Calculated properties

cubic ScNi (space group Pm-3m), r2SCAN-optimized structure | RPA | formation energy -0.5 eV per atom [lab value: formation enthalpy -89.4 kJ/mol (powder, direct synthesis calorimetry)]
orthorhombic CoB (space group Pnma) | PBE+D3 | formation energy -0.5 eV per atom
Mg3Al2Si3O12 garnet | r2SCAN+D4 | formation energy -3.2 eV per atom [lab value: formation enthalpy -6286.5 kJ/mol (pyrope, 298.15 K)]
CrB-type ZrNi, r2SCAN-optimized structure | RPA (remark: from hcp Zr) | formation energy -0.4 eV per atom [lab value: formation enthalpy -101 kJ/mol, or -0.5234 eV/atom (298 K, direct synthesis calorimetry)]